Computed values

DFT-PBEsol predicts that CaMgAsBr [Pmm2, no. 25] (cell parameters taken from CaMgAsI) (remark: without LO-TO splitting) has a highest phonon wavenumber at q = 0 (without LO–TO splitting) of 324 1/cm.
PBE+U predicts that K3Mn2VO8 [P-3m1] has a net magnetic moment μ of 0.43 μ_B/atom.
DFT (LDA) predicts that CdIn2GeO6 [P-6m2] has a near-Fermi-level density of states (DOS, window half-width ≈ 0.2 eV) of 0.084 states/eV per atom.
DFT-PBE predicts that the barium yttrium tantalum oxide Ba2YTaO6 [P4/mmm, no. 123] (+2% strain along [110], no Poisson relaxation) (remark: doubtful) has a hole effective mass (harmonic mean over directions) of 0.709 m_0.
DFT-PBE predicts that the tin cadmium zinc oxide SnCd3Zn2O6 [P3m1, no. 156] has a crystal density of 5.959 g cm⁻³, an average nearest-neighbour interatomic distance of 2.127 Å, a lattice parameter a of 3.521 Å, a lattice constant c of 35.43 Å and a mean Sn-site bond distance (CN = 4) of 2.323 Å.
DFT-PBE predicts that the gallium aluminum arsenide Ga3AlAs4 [Amm2, no. 38] has a hole effective mass (harmonic mean over directions) of 0.077 m_0.
DFT-PBEsol gives M'-YTaO4 [P2/c] (-1.5% biaxial strain in the (100) plane) a volume per atom of 11.9 Å3/atom. Experimentally, unstrained YTaO4 (P2/c) has a volume of 12.21 Å³/atom (diffraction).
revPBE predicts that a sheet of tungsten sulfide WS2 (remark: without LO-TO splitting) has a highest phonon wavenumber at q = 0 (without LO–TO splitting) of 425 1/cm.
AM05 predicts that Nb2CN [P4/mmm, no. 123] has a near-Fermi-level density of states (DOS, window half-width ≈ 0.2 eV) of 0.413 states/eV per atom and a ⟨vF⟩ of 8.371 10⁵ m/s.
DFT-PBEsol gives the strontium calcium niobium oxide SrCaNb2O6 [P4/mmm, no. 123] (remark: doubtful: it includes the strain energy of another functional's geometry) a formation energy of -2.98 eV atom⁻¹.
MACE-MPA-0 (machine-learned potential) predicts that the gallium aluminum oxide Ga3AlO6 [Cm, no. 8] (+1% (100) biaxial strain) has a strain energy per atom of 1.539 meV/atom and a half-trace of the in-plane stress tensor (compression negative) of 2.323 GPa.
GFN1-xTB (tight binding) gives the copper chloride CuCl2 [P4/mmm, no. 123] a volume per atom of 23.5 Å3/atom. As measured, CuCl2 (C2/m) has a volume of 21.92 Å³/atom (diffraction).
SevenNet-l3i5 (machine-learned potential) predicts that MgZnAl4O8 [F-43m] has a bulk modulus B0 of 187 GPa.
SevenNet-0 (machine-learned potential) gives the scandium indium gallium oxide ScInGa2O6 [P3m1, no. 156] a formation energy of -2.13 eV atom⁻¹.
DFT-PBE predicts that the lithium tantalum niobium oxide Li2TaNbO6 [C2, no. 5] (under uniaxial strain of +1% in the [010] direction) has a maximum first-shell bond length around lithium of 2.074 Å and an average lateral strain of -0.072 %.
DFT-r2SCAN predicts that the Ru-Pt compound Ru9Pt [P-6m2, no. 187] (under an applied pressure of 4.5 GPa) has a lattice parameter a of 2.699 Å, a lattice constant c of 21.40 Å, a crystal density of 13.59 g cm⁻³, an average nearest-neighbour interatomic distance of 2.617 Å, a shortest center-to-vertex distance in the Ru coordination polyhedron of 2.583 Å and a maximum first-shell bond length around ruthenium of 2.760 Å.
DFT-r2SCAN predicts that 3R-CuAlO2 has a relative total energy (P3m1 phase taken as zero) of -486.3 meV/atom.
GLLB-SC gives Sn5ZnSe6 [R3] a hole effective mass (harmonic mean over directions) of 0.301 m_0.
PET-OMat-S (machine-learned potential) gives the platinum iridium germanide PtIrGe2 [Pmc2_1, no. 26] (+0.8% (001) biaxial strain) a strain energy per atom of 1.340 meV/atom and a half-trace of the in-plane stress tensor (compression negative) of 1.617 GPa.
rev-vdW-DF2 gives In4Se3 [R-3m] a computed band gap Eg of 0.00 eV. In the lab, In4Se3 (Pnnm) shows a band gap of 0.62 eV (optical measurement).
MACE-MPA-0 (machine-learned potential) gives Rb4TiSe4 [P-43m] a G_VRH of 8.13 GPa, an isotropic Young's modulus in the Voigt–Reuss–Hill (VRH) scheme of 20.46 GPa, a c11 of 28.76 GPa, a c12 of 6.86 GPa and a c44 of 6.64 GPa.
rev-vdW-DF2 predicts that the zinc hafnium tin oxide Zn2HfSnO6 [R3, no. 146] (under an applied pressure of 4 GPa) has an effective mass of electrons of 0.30 m_0.
DFT-PBE gives the tantalum chromium phosphide TaCrP2 [P3m1, no. 156] a crystal density of 6.791 g cm⁻³, an average nearest-neighbour interatomic distance of 2.316 Å, a lattice parameter a of 3.350 Å, a lattice constant c of 7.420 Å and a mean P-site bond distance (CN = 4) of 2.361 Å.
DFT-HSE06 gives BaCaFeNbO6 [F-43m, no. 216] (remark: not the ground state) a net magnetic moment μ of 0.50 μ_B/atom.
MS2 gives WCr3N4 [P-6m2] (remark: doubtful) a near-Fermi-level density of states (DOS, window half-width ≈ 0.2 eV) of 0.564 states/eV per atom.
DFT-PBEsol gives La2TaAsO8 [Cm, no. 8] (-3% (001) biaxial strain, out-of-plane dimension fixed) a half-trace of the in-plane stress tensor (compression negative) of -10.03 GPa.
DFT-PBE gives BiRhO2S [P4mm] a near-Fermi-level density of states (DOS, window half-width ≈ 0.2 eV) of 0.485 states/eV per atom.
DFT-PBE predicts that CsBaSb4 [Pm] (-0.5% biaxial strain in the (100) plane) has a near-Fermi-level density of states (DOS, window half-width ≈ 0.2 eV) of 0.293 states/eV per atom, a strain energy per atom of 0.200 meV/atom and a half-trace of the in-plane stress tensor (compression negative) of -0.165 GPa.
PBE+D3(BJ) predicts that HfPtS4 [P2/m] (-1.5% uniaxial strain along [001]) has a volume per atom of 19.6 Å3/atom.
MACE-MPA-0 (machine-learned potential) gives Hg2Zn2S3Se [P3m1, no. 156] a lowest Γ-point phonon frequency excluding acoustic modes (imaginary reported as negative) of 23.55 1/cm.
PBE+D3(BJ) predicts that In4Se3S [P3m1, no. 156] has a volume per atom of 28.7 Å3/atom.
DFT-PBE gives the Ag-Au-Cu-Al compound AgAuCu3Al5 [Cm, no. 8] (-3% (100) biaxial strain) a volume per atom of 15.0 Å3/atom.